DFT results

Q: What does DFT (r2SCAN) give for fluorite-type CoSi2 (Fm-3m, no. 225) (under biaxial strain of +2% in the (001) plane)?
A: The average volume per atom is 13 Å³ per atom.
Experiment gives unstrained CoSi2 (Fm-3m) a volume of 12.87 Å³/atom (diffraction).

Q: What does HSE06+D3(BJ) give for rhombohedral Bi2Te3 (R-3m, no. 166) (ε_[11-20] = +3%, uniaxial)?
A: The theoretical band gap Eg is 0.5 eV.
Experimentally, unstrained Bi2Te3 (rhombohedral tetradymite, R-3m) has a band gap of 0.17 eV.

Task: estimate the hybrid DFT (HSE06) result for half-Heusler PtTiGe (F-43m, no. 216) (under biaxial strain of +1.6% in the (001) plane).
Answer: average volume per atom 18 Å³ per atom

Task: estimate the MACE-MPA-0 (machine-learned potential) result for Nb4Rh4Sn3Sb (P-43m).
Answer: formation energy per atom -0.4 eV atom⁻¹

Task: estimate the r²SCANh result for ordered GaP0.5As0.5 (P3m1, no. 156) (under biaxial strain of -0.5% in the (0001) plane).
Answer: theoretical min. direct gap 1.867 eV
In the lab, GaP0.5As0.5 (alloy, F-43m) shows a smallest direct gap of 2.04 eV (polycrystal, 1e+17 carriers per cm³, 300 K, electroreflectance).

Task: estimate the LMBJ result for Al2ScYN4 (C2/m, no. 12) (remark: doubtful).
Answer: conduction-band effective mass 0.44 m₀

Q: What does DFT (r2SCAN) give for Ga3AuLa (I4mm, no. 107) (at the lattice parameters of LaNiGa3)?
A: The ⟨dNN⟩ is 2.613 Å and the mean Au-site bond distance (CN = 5) is 2.487 Å.

Q: What does DFT (LDA) give for W3Nb (Immm, no. 71) (remark: doubtful)?
A: The mean Fermi velocity ⟨vF⟩ is 7.993 10⁵ m/s.

Q: What does hybrid DFT (HSE06) give for CaHfO3 (R3c) (remark: doubtful: two programs disagree under PBEsol; without LO-TO splitting)?
A: The highest phonon wavenumber at q = 0 (without LO–TO splitting) is 799 cm-1.

Task: estimate the SevenNet-0 (machine-learned potential) result for ZnPb6Se7 (I4/mmm, no. 139) (remark: without LO-TO splitting).
Answer: highest phonon wavenumber at q = 0 (without LO–TO splitting) 194 cm-1

Q: What does LAK give for Al3Cu2 (P-3m1, no. 164)?
A: The electronic DOS in a window of about ±0.2 eV centered on the Fermi energy is 0.220 states/eV per atom.

Task: estimate the hybrid DFT (HSE06) result for Cu2Rh4WMo (Cmmm, no. 65).
Answer: longitudinal wave velocity of the polycrystalline aggregate 5.849 km s⁻¹, vt (polycrystal) 3.030 km s⁻¹ and θD from the mean sound velocity 424.2 K